Cr2TiTe4 (space group C2/m) was studied in DFT-r2SCAN, where its magnetization M equals 1.14 Bohr magnetons per atom. Within phonons alone in r²SCAN, at 300 K, hexagonal Pd₂Ge is found to have a r2SCAN electron mean free path at 300 K of 10.8 nm. Within r²SCAN+rVV10, CsCl-type NdMg is found to have a bulk modulus K of 39 GPa. ScPt2Si (space group Pnma) was studied in isotropic Eliashberg theory in PBEsol, where its superconducting transition temperature from isotropic Eliashberg theory equals 0.0 K. Within r²SCAN+rVV10, a (121)-oriented surface of Li₃CuS₂ (space group Ibam, orthorhombic) is found to have a γ_surf of 0.52 J/m^2. HoPdGa (space group Pnma, orthorhombic) was studied in DFT-PBEsol, where its atomic volume equals 18.7 Å³ per atom. Ag₂GeSeS₂ (space group Cc, monoclinic) was studied in DFT-r2SCAN, where its magnetization M equals 0.00 Bohr magnetons per atom. Within DFT-HSE06, YTa₃O₉ (space group P2₁/m, monoclinic) is found to have a calculated minimum direct band gap of 5.09 eV. Within G0W0 from r²SCAN, CdI2-type hafnium(IV) sulfide is found to have a fast impact-ionisation onset E_onset (electrons, G0W0) of 5.98 eV, a calculated G0W0 quasiparticle gap used in the ionisation rate calculation of 1.90 eV, an onset of fast hole impact ionization (II) in one-shot GW of 4.2 eV and a hot-electron lifetime 15 eV above the conduction band edge (G0W0) of 0.57 fs. In the lab, HfS2 (P-3m1) shows a band gap of 2.06 eV (20 K, transmittance and thermoreflectance). Within DFT-r2SCAN, Au₄(SO₄)Te (space group P2₁3, cubic) is found to have a formation enthalpy of -0.48 eV/atom. K₄TeO₄ (space group P1̄, triclinic) was studied in DFT-r2SCAN, where its bulk modulus K equals 31 GPa. Within DFT-r2SCAN, Th₃Cu₄Si₄ (space group Immm, orthorhombic) is found to have a theoretical density of 8.69 g/cm^3, a formation energy ΔEcp relative to the most competing phases of -27 meV atom⁻¹, a cohesive energy of the solid of 5.40 eV/atom and a DOS at the Fermi level of 0.49 per eV per atom. Within DFT-r2SCAN, Sr3Al3N5 (space group P-1) is found to have a lattice thermal conductivity along the most conductive direction at 300 K (r2SCAN) of 6.44 W m-1 K-1. Within r²SCAN+rVV10, at 300 K with vibrations, Al₂GeTe (space group I4̄2d, tetragonal) is found to have a V(300 K) from r2SCAN with phonon contributions of 26.70 Å³ per atom. YPd (space group Pnma) was studied in DFT-r2SCAN, where its formation enthalpy equals -0.93 eV/atom. When YPd (phase not stated) is measured, the formation enthalpy is -0.984 eV/atom (298 K, high temperature calorimetry). Within DFT-r2SCAN, PdBi (space group P6₃/mmc, hexagonal) is found to have a magnetization M of 0.00 Bohr magnetons per atom. Within DFT-r2SCAN, a (001)-oriented surface of Zr₂Ni₂P₃ (space group C2/m, monoclinic) (NSP calculation) is found to have a WF of 3.01 eV. Zn₃Te₂Se (space group Cc, monoclinic) was studied in DFT-HSE06, where its calculated minimum direct band gap equals 2.08 eV, its theoretical density equals 5.44 g/cm^3 and its formation energy ΔEcp relative to the most competing phases equals 14 meV atom⁻¹. Within perturbation theory (r²SCAN), Cd₂Si₂BiAs₃ (space group C2, monoclinic) is found to have an AMSET input high-frequency relative permittivity of 14.4. zinc-blende boron monoarsenide was studied in r²SCAN+U+rVV10 with the gap of HSE06, with independent particles, where its optical constant k of the film at 193 nm equals 2.76 and its film n at 193 nm equals 4.96. BaIn₄Se₇ (space group Pmn2₁, orthorhombic) was studied in r²SCAN+rVV10, where its modulus of rigidity equals 8 GPa and its modulus of elasticity equals 23 GPa. ScTa₅C₅ (space group C2/m, monoclinic) was studied in DFT-r2SCAN, where its atomic volume equals 12.1 Å³ per atom. Within DFT-r2SCAN, cubic strontium tin oxide is found to have a bulk modulus K of 167 GPa. Within Boltzmann equation in r²SCAN+rVV10, MoTeSe (space group P3̄m1, trigonal) (remark: relaxed again to a volume 11% larger than its try's) is found to have a relative coherence contribution to the lattice thermal conductivity at 300 K (BTE, r2SCAN) of 0.13 %, a κL anisotropy (max/min) at 300 K from the r²SCAN phonon BTE of 15.84, a smallest principal value of the lattice thermal conductivity tensor at 300 K from r²SCAN with van der Waals interactions of 2.00 W m-1 K-1, a mean phonon Γ/ω (r2SCAN+vdW, 300 K) of 0.4 % and a Tr(κL)/3 at 300 K from DFT (r2SCAN) and the Boltzmann transport equation of 21.83 W m-1 K-1.